First-principles data

Crystal & Symmetry & Functional & Theoretical band gap [eV] & experiment \\
\hline
Mg$_{32}$C$_{15}$Sb & Im-3m & r2SCANh & 0.00 & - \\
In$_{2}$TeSe$_{4}$ & I4/m & HSE06 hybrid DFT & 2.11 & - \\
MgSn7(SCN)8F8 & Cm & HSE06+D3 & 3.67 & - \\
magnesium bismuthate (Bi$_{2}$MgO$_{6}$) & P4$_{2}$/mnm & HSE06 hybrid DFT & 1.04 & optical gap 1.8 eV (at an unstated temperature, on a degenerate n-type polycrystal) \\